CdZnSe2 [P-4m2] by GLLB-SC -> computed band gap 1.64 eV; vs lab value: CdZnSe2 (alloy, F-43m): band gap = 2.1 eV (experimental value quoted from Adachi's 2009 compilation)
tin monoarsenide [#107], lattice fixed to that of SnP by GGA-PBEsol -> mean NN distance 2.668 Å, ⟨d⟩ from the As site to its 5 NNs 2.708 Å